Compound  Symmetry  System  Functional  Result  experiment
Mn₂Bi₂Rh₂O₉  Pbam, No. 55  -  PBE+U  lattice constant a 7.169 Å; b-axis lattice constant 8.527 Å; lattice constant c 6.832 Å  -
PVO₄  Cmmm, No. 65  under biaxial strain of -2.4% in the (001) plane  DFT (PBEsol)  lattice constant a 6.016 Å; b-axis lattice constant 6.114 Å; lattice constant c 2.713 Å; mass density 4.856 g/cc; average distance from each atom to its closest neighbor 1.724 Å; shortest O nearest-neighbour distance 1.628 Å  -
ordered PbZr₀.₅Ti₀.₅O₃  P4/mmm, No. 123  pressure: 5 GPa  DFT (PBEsol)  lattice constant a 5.636 Å; lattice constant c 4.024 Å; mass density 8.439 g/cc; average distance from each atom to its closest neighbor 2.130 Å; shortest Pb nearest-neighbour distance 2.818 Å; longest Pb–neighbour distance in the first coordination sphere 2.832 Å  -
InGaAl₄N₆  Cm, No. 8  under biaxial strain of -0.8% in the (100) plane  DFT (PBEsol)  lattice constant a 11.77 Å; b-axis lattice constant 3.160 Å; lattice constant c 7.503 Å; mass density 4.631 g/cc; average distance from each atom to its closest neighbor 1.909 Å; shortest In nearest-neighbour distance 2.090 Å  -
NaAuF₄  I4/mcm, No. 140  under biaxial strain of +1% in the (110) plane  DFT (PBE)  lattice constant a 5.821 Å; lattice constant c 10.80 Å; mass density 5.372 g/cc; average distance from each atom to its closest neighbor 2.058 Å; shortest Na nearest-neighbour distance 2.523 Å; longest Na–neighbour distance in the first coordination sphere 2.539 Å  unstrained NaAuF4 (I4/mcm): a = 5.64, c = 10.49 Å (powder diffraction); unstrained NaAuF4 (KBrF4 type, I4/mcm): density = 5.88 g/cm³ (powder, X-ray density)
NiAs-type NiTe  P63/mmc  -  DFT (PBEsol)  lattice constant a 3.973 Å; lattice constant c 5.174 Å; mass density 8.748 g/cc; average distance from each atom to its closest neighbor 2.610 Å; shortest Ni nearest-neighbour distance 2.587 Å; longest Ni–neighbour distance in the first coordination sphere 2.633 Å  a = 3.95, c = 5.36 Å (NiAs type), density = 8.5 g/cm³ (NiAs type, X-ray density, X-ray powder diffraction)
fcc Rh  -  -  DFT (r2SCAN)  lattice constant a 3.804 Å; mass density 12.41 g/cc; average distance from each atom to its closest neighbor 2.690 Å  a = 3.805 Å (fcc), density = 12.4 g/cm³ (cubic)
TiPtTe₄  P2/m, No. 10  pressure: 6 GPa  PBE+D3(BJ)  lattice constant a 5.659 Å; b-axis lattice constant 3.825 Å; lattice constant c 6.439 Å; mass density 8.979 g/cc; average distance from each atom to its closest neighbor 2.686 Å; shortest Pt nearest-neighbour distance 2.660 Å  -
Nb₂CN  C2/m, No. 12  +4.5% uniaxial strain parallel to [100]  DFT (r2SCAN)  lattice constant a 14.33 Å; b-axis lattice constant 3.121 Å; lattice constant c 6.283 Å; mass density 7.749 g/cc; average distance from each atom to its closest neighbor 2.179 Å; shortest N nearest-neighbour distance 2.154 Å  -
TaNbO₅  Pmn2₁, No. 31  -  DFT (PBE)  lattice constant a 3.860 Å; b-axis lattice constant 3.948 Å; lattice constant c 13.06 Å; mass density 5.904 g/cc; average distance from each atom to its closest neighbor 1.887 Å; shortest Ta nearest-neighbour distance 1.858 Å  -
W2MoReTe8  Pm  +1.6% biaxial strain in the (001) plane  PBE+D3(BJ)  lattice constant a 6.382 Å; b-axis lattice constant 3.506 Å; lattice constant c 13.35 Å; mass density 9.321 g/cc; average distance from each atom to its closest neighbor 2.723 Å; shortest W nearest-neighbour distance 2.674 Å  -
Ga3AlP2As2  Amm2  -  DFT (PBE)  lattice constant a 3.976 Å; b-axis lattice constant 7.950 Å; lattice constant c 11.25 Å; mass density 4.185 g/cc; average distance from each atom to its closest neighbor 2.418 Å  -
ordered PbZr₀.₅Hf₀.₅O₃  P4/mmm, No. 123  -  DFT (PBE)  lattice constant a 5.898 Å; lattice constant c 4.170 Å; mass density 8.930 g/cc; average distance from each atom to its closest neighbor 2.254 Å; shortest Hf nearest-neighbour distance 2.077 Å; longest Hf–neighbour distance in the first coordination sphere 2.085 Å  -
Zr₄C₃N  Pm3̄m, No. 221  -  DFT (PBEsol)  lattice constant a 4.641 Å; mass density 6.894 g/cc; average distance from each atom to its closest neighbor 2.320 Å  -
In₄GaAl₂P₇  R3m, No. 160  pressure: 0.5 GPa  DFT (PBEsol)  lattice constant a 4.019 Å; lattice constant c 69.05 Å; mass density 4.125 g/cc; average distance from each atom to its closest neighbor 2.419 Å; shortest Al nearest-neighbour distance 2.350 Å; longest Al–neighbour distance in the first coordination sphere 2.423 Å  -
GeSiC2  P-6m2  at 2 GPa  rev-vdW-DF2  lattice constant a 3.161 Å; lattice constant c 6.551 Å; mass density 3.653 g/cc; average distance from each atom to its closest neighbor 1.825 Å; shortest Ge nearest-neighbour distance 1.825 Å; longest Ge–neighbour distance in the first coordination sphere 1.825 Å  -